orthorhombic AgCsSe₄ (0 1 0) surface (space group P2₁2₁2₁), 8.9 Å thin film; PBEsol (remark: doubtful: the cell's symmetry or starting geometry may have kept it from a lower structure); theoretical lowest direct bandgap: 0.538 eV; vs measured: bulk AgCsSe4 (P212121): band gap 1.63 eV (optical diffuse reflectance)
BaSrCdPBi (space group Cmc21); SCAN; theoretical lowest direct bandgap: 0.205 eV
cubic SnCaF₆ (0 0 1) surface (space group Fm3̄m), 4.2 Å thin film; HSE06; theoretical lowest direct bandgap: 7.732 eV
tetragonal SnMgCs₂Te₄ (space group I4̄2m); N12-SX; theoretical lowest direct bandgap: 2.310 eV; hole eff. mass (directional harmonic avg.): 0.591 mₑ